rhombohedral Zr$_{3}$HfCN$_{3}$ (space group R3m), neutral H in an interstitial position ($\mathrm{H_{i}}$), 32-atom cell
functional: DFT (PBE)
DOS near E$_{F}$ (about ±0.4 eV): 0.297 states/eV per atom

orthorhombic Bi$_{2}$Se$_{3}$ (100) surface, 17.5 Å film
functional: DFT (PBE)
valence band maximum below the vacuum level: 5.3 eV

monoclinic LaP$_{5}$ (space group P2$_{1}$/m), neutral P vacancy (VP) (5-fold site), 36-atom cell, La-rich
functional: DFT (PBEsol)
E$_{f}$: 0.3 eV

trigonal GaInNAs (11-20) surface (space group P3m1), 7.5 Å film
functional: DFT (PBEsol)
γ$_{surf}$: 0.5 J m⁻²

monoclinic Ru$_{2}$GeSi (100) surface (space group P2$_{1}$), 4.8 Å film
functional: r2SCAN meta-GGA
γ$_{surf}$: 1.8 J m⁻²

orthorhombic SiO$_{2}$ (010) surface (space group Pna2$_{1}$), 7.0 Å film
functional: DFT (PBEsol)
valence band maximum below the vacuum level: 8.0 eV
experimental value: SiO2 (amorphous): ionisation energy 9.4 eV

hexagonal PdBaLiH$_{3}$ (space group P6$_{3}$/mmc)
functional: DFT (PBE)
bulk elastic modulus: 39 GPa

rutile HfO2 (space group P42/mnm), (001) surface, 8.0 Å film
functional: PBE0@PBE
electron affinity χ: 1.3 eV
experimental value: HfO2 (phase not stated): electron affinity 2.5 eV

tetragonal LaGeSi (space group I-4m2)
functional: DFT (PBE)
volume per atom: 23 Å3/atom

Rb2SiF6 (space group Fm-3m), (110) surface, 12.2 Å film
functional: optB88-vdW
valence band maximum below the vacuum level: 8.1 eV

trigonal InBP$_{2}$ (space group P3m1), Si on the In site (SiIn), 25% Si
functional: r2SCAN+D3(BJ)
remark: doubtful
DOS near E$_{F}$ (about ±0.4 eV): 0.185 states/eV per atom

rhombohedral Ti$_{3}$Hf$_{4}$N$_{7}$ (space group R-3m), O on the N site (ON) (site 1 of 4), 14.3% O
functional: DFT (PBEsol)
DOS near E$_{F}$ (about ±0.4 eV): 0.382 states/eV per atom

hexagonal SnGe (10-10) surface (space group P6$_{3}$mc), 3.7 Å film, hydrogen-capped
functional: DFT-LDA
calculated smallest direct gap: 1.271 eV

orthorhombic In$_{3}$P$_{2}$Sb (space group C222), Si on the P site (SiP) (site 1 of 3), 25% Si
functional: r2SCAN meta-GGA
cell parameter a: 6.069 Å
lattice parameter b: 18.32 Å
cell length c: 6.250 Å
doped-site bond distance d$_{avg}$, averaged over the 4 nearest neighbours: 2.591 Å
volumetric strain based on volume per atom: 1.048 %

tetragonal Cr$_{2}$ZnO$_{4}$ (space group I4$_{1}$/amd), neutral Cr vacancy (VCr), 28-atom cell
functional: DFT (PBE)
total magnetic moment per cell: 2.003 Bohr magnetons
maximum spin magnetic moment on a single atom: 2.712 Bohr magnetons

hexagonal Ru$_{3}$LaB$_{2}$ (space group P6/mmm)
functional: r2SCAN meta-GGA
cell parameter a: 5.575 Å
cell length c: 3.025 Å
density: 9.458 g/cm^3
average nearest-neighbor distance ⟨d$_{NN}$⟩: 2.345 Å
La–neighbour distance averaged over the 20 closest atoms: 3.171 Å
experimental value: a = 5.605, c = 3.006 Å (diffraction)

rhombohedral ZnMgO$_{2}$ (space group R-3m), Al on the Zn site (AlZn), 1 in 8
functional: r2SCAN+D4+SOC
remark: doubtful: it includes the strain energy of another functional's geometry
substitutional energy: -1.1 eV

orthorhombic Ga$_{3}$As$_{2}$Sb (010) surface (space group Imm2), 6.3 Å film
functional: DFT-LDA
electron affinity χ: 4.7 eV

orthorhombic MoW$_{2}$Si$_{6}$ (001) surface (space group C222), 6.6 Å film
functional: DFT-LDA
work function: 4.6 eV

PbHfS3 (space group Pnma), (010) surface, 5.7 Å film
functional: DFT (PBE)
average nearest-neighbor distance ⟨d$_{NN}$⟩: 2.472 Å
slab thickness d between the centres of the outermost atoms: 6.340 Å
shortest interatomic contact: 2.351 Å

Ga4Al3As7 (space group Cm), neutral Ga vacancy (site 3 of 4), 42-atom cell
functional: DFT (PBE)
calculated occupied-unoccupied gap: 0.000 eV

Ag3Sb (space group Pmm2), under -0.5% of biaxial strain in the (001) plane
functional: PBE+D4
DOS near E$_{F}$ (about ±0.4 eV): 0.280 states/eV per atom

rhombohedral PbB$_{2}$SnO$_{6}$ (space group R-3), neutral Pb antisite on the Sn site (PbSn), 40-atom cell, from the pure elements
functional: SCAN
remark: doubtful: it includes the strain energy of another functional's geometry
E$_{f}$: 3.0 eV

Cd4Te3Se (space group P-43m)
functional: PBE0@PBE
calculated VBM–CBM gap: 2.0 eV